Simulation summary

Q: What does HSE06 give for O7STe2 in Pmn2_1, #31?
A: The computed smallest direct band-gap energy Eg,dir is 5.01 eV and the computed Eg (with SOC) is 4.77 eV.

Q: What does HSE06+D3 give for α-Cl2Zn?
A: The computed smallest direct band-gap energy Eg,dir is 5.57 eV, the ρ is 3.12 g/cm³ and the energy above the convex hull of competing phases is -790 meV per atom.
Experiment gives it a density of 2.91 g/cm³ (α).

Q: What does HSE06 give for MgTe3Zn2 in Cc, #9?
A: The computed smallest direct band-gap energy Eg,dir is 2.52 eV.

Task: estimate the HSE06 result for Cd2HgSeTe2 in I-4m2, #119.
Answer: computed smallest direct band-gap energy Eg,dir 0.80 eV

Task: estimate the PBE0 result for BBa3O12P3 in Ibca, #73.
Answer: computed smallest direct band-gap energy Eg,dir 7.64 eV, computed Eg (with SOC) 7.63 eV, ρ 4.12 g/cm³ and energy above the convex hull of competing phases 3 meV per atom
Experimentally, it has a density of 4.17 g/cm³ (orthorhombic, calculated from X-ray cell).

Q: What does r²SCAN0 give for rutile F2Zn in P4_2/mnm, #136?
A: The computed smallest direct band-gap energy Eg,dir is 7.46 eV, the ρ is 5.04 g/cm³ and the energy above the convex hull of competing phases is -2715 meV per atom.
Experimentally, it has a band gap of 7.0 eV and a density of 4.84 g/cm³ (tetragonal).

Q: What does HSE06 give for Bi2In2Se5 in R3m?
A: The computed smallest direct band-gap energy Eg,dir is 0.77 eV and the computed Eg (with SOC) is 0.16 eV.

Q: What does HSE06 give for CdCsSe3Y in Cmcm, #63?
A: The computed smallest direct band-gap energy Eg,dir is 3.14 eV.
In experiments on it, the optical gap is 2.54 eV (for light along the 11.1 Å axis, at an unstated temperature, by optical absorption, on a single crystal).

Task: estimate the HSE06 result for EuGd2S4 in I-42d, #122.
Answer: computed smallest direct band-gap energy Eg,dir 1.63 eV

Task: estimate the HSE06 result for CaO12Sn4Sr3 in Pm, #6.
Answer: computed smallest direct band-gap energy Eg,dir 3.81 eV, ρ 6.20 g/cm³ and energy above the convex hull of competing phases 8 meV per atom

Q: What does HSE06 give for BiInSe3 in P2_1/m, #11?
A: The computed smallest direct band-gap energy Eg,dir is 1.62 eV.

Task: estimate the HSE06 result for RaPb3O4 in P-62c.
Answer: computed smallest direct band-gap energy Eg,dir 2.94 eV, computed Eg (with SOC) 2.86 eV, ρ 8.57 g/cm³ and energy above the convex hull of competing phases -18 meV per atom